DFT results

| Formula | Symmetry | Case | Method | Result | experiment |
|---|---|---|---|---|---|
| hexagonal Na2CO3 | - | - | BEEF-vdW | calculated minimum direct energy gap 3.352 eV | - |
| Al2 S3 | I4_1md | keeping the Al2Se3 lattice | DD-r²SCANH | calculated minimum direct energy gap 5.158 eV | unstrained Al2 S3 (P61): band gap = 4.1 eV |
| Li5AsO5 | C2/m | - | HSE06 | calculated minimum direct energy gap 5.106 eV | - |
| ilmenite-type ZnSnO3 | R-3 | at 10 GPa | HSE06 | calculated minimum direct energy gap 3.741 eV; orientationally averaged effective hole mass (harmonic average) 2.821 m_e | ZnSnO3 (R-3) at ambient pressure: optical gap = 3.7 eV (at an unstated temperature, by optical absorption) |
| CdHgS2 | Pna21 | -1.5% biaxial strain in the (001) plane | HSE06 | calculated minimum direct energy gap 1.271 eV; orientationally averaged effective hole mass (harmonic average) 0.315 m_e; elastic strain energy 3.590 meV per atom; mean in-plane stress σ_∥ (positive = tensile) -1.494 GPa | - |
| C6H2F2N2O | P212121 | - | TASK | calculated minimum direct energy gap 2.658 eV | - |
| O2 Sn1 | Fd-3m | +1.5% shear deformation between [110] and [001] | HSE06@PBE | calculated minimum direct energy gap 3.606 eV | unstrained O2 Sn1 (P42/mnm): band gap = 3.5 eV (approximate) |
| Cd2 Mg1 S2 Se1 | I4mm | - | B3PW91 | calculated minimum direct energy gap 2.726 eV | - |
| Ge1 Na2 O4 Pb1 | I222 | keeping the PbAg2GeO4 lattice | HSE06 | calculated minimum direct energy gap 4.122 eV | - |
| UCu2P2O10 | C2/m | +3% biaxial strain in the (010) plane | HSE06 | calculated minimum direct energy gap 3.793 eV; maximum local spin moment 0.788 μ_B | - |
| C10H12N2O8Se2 | P-1 | keeping the C10H12N2O8S2 lattice | HSE06+D3 | calculated minimum direct energy gap 5.242 eV | - |
| BaCF | C2/m | +3% shear strain between [100] and [010] | r²SCANh | calculated minimum direct energy gap 4.497 eV | - |
| Cs3Au2Cl3IBr | I-4m2 | - | r²SCAN+D4 | calculated minimum direct energy gap 1.507 eV | - |
| C14H24Si2 | C2/m | - | HISS | calculated minimum direct energy gap 6.143 eV; orientationally averaged effective hole mass (harmonic average) 2.984 m_e | - |
| Al3 In2 N7 Sc2 | I4/mmm | biaxially strained by +0.75% in the (001) plane | HSE06 | calculated minimum direct energy gap 1.899 eV | - |
| Nb1 O6 V1 Zn1 | Cm | +2% strain along [100], no Poisson relaxation | LDA | calculated minimum direct energy gap 2.520 eV | - |
| Ag1 F3 Li2 | P-3m1 | at a pressure of 3 GPa | HSE06 | calculated minimum direct energy gap 4.363 eV; median optical transition energy 13.62 eV | - |
| N2 Pb1 Zr1 | R-3m | keeping the CaZrN2 lattice | HSE06 | calculated minimum direct energy gap 1.776 eV; G_VRH 128.5 GPa; E_VRH 330.2 GPa; elastic constant C11 414.5 GPa; elastic constant C12 139.1 GPa; elastic constant C13 190.3 GPa | - |
| Hf1 Na2 Pb1 Se4 | P2/m | - | HSE06 | calculated minimum direct energy gap 1.162 eV | - |
| Br2 Cl4 Rb2 Te1 | I4/mmm | - | HSE06 | calculated minimum direct energy gap 3.327 eV | - |
| Ga7 P6 Sb1 | Cm | - | PBE0 | calculated minimum direct energy gap 2.360 eV | - |
| C9H5N | P-1 | biaxially strained by -1.5% in the (001) plane | AK13 | calculated minimum direct energy gap 3.178 eV | - |
| Ag2 Ba1 Ge1 S4 | I222 | - | HSE06 | calculated minimum direct energy gap 2.020 eV | - |
| Hf1 Mo2 O10 Ti1 | P-1 | keeping the HfZrMo2O10 lattice | PBEsol | calculated minimum direct energy gap 2.203 eV | - |